Calculated properties

| Crystal | Space group | System | Method | Atomic volume [A^3/atom] | observed |
|---|---|---|---|---|---|
| 4H-carborundum | P6_3mc, hexagonal | P63mc (form 1) before relaxation | DFT-PBEsol | 10.4 | SiC (R3m): volume = 10.36 Å³/atom (diffraction) |